{"compound": "Pt2 Sc1 Si2", "space_group": "I4/mmm", "system": "same cell size and shape as ScNi2Si2", "method": "SevenNet-l3i5 (machine-learned potential)", "remark": "without LO-TO splitting", "highest Γ-point phonon frequency [1/cm]": 749}
{"compound": "Sr3ZnMg3Si2", "space_group": "P-62m", "system": "on the lattice of Sr3ZnAl3Si2", "method": "PBEsol+D3(BJ)", "density of states N(E) averaged over approximately EF ± 0.2 eV [states/eV per atom]": 0.713}
{"compound": "ordered Ga0.6Al0.4As0.6P0.4", "space_group": "Cm", "system": "strained +2.25% in shear between [001] and [010]", "method": "DFT (PBEsol)", "remark": "without LO-TO splitting", "highest Γ-point phonon frequency [1/cm]": 426}
{"compound": "ordered In0.2Ga0.8P0.8Sb0.2", "space_group": "Cm", "method": "PBEsol+D3(BJ)", "remark": "doubtful: it includes the strain energy of another functional's geometry", "In5P4Sb–Ga5P4Sb mixing energy (Cm endmembers as reference) [meV per atom]": 6.530}
{"compound": "Ni2 Sb1 Zn1", "space_group": "Fm-3m", "system": "same cell size and shape as MgNi2Sb", "method": "DFT (r2SCAN)", "computed Eg [eV]": 0.00}
{"compound": "CoNiCu", "space_group": "Imm2", "method": "EAM (force field)", "remark": "without LO-TO splitting", "highest Γ-point phonon frequency [1/cm]": 266}
{"compound": "In1 Pd2 Pt1", "space_group": "P4/mmm", "method": "rev-vdW-DF2", "lowest zone-center optical phonon frequency (negative if imaginary) [1/cm]": 111.3}
{"compound": "Co2 Ta1", "space_group": "Cmmm", "method": "PET-OMat-S (machine-learned potential)", "volume per atom [Å^3/atom]": 12.8, "experiment": "Co2 Ta1 (Fd-3m): volume = 12.59 Å³/atom (diffraction)"}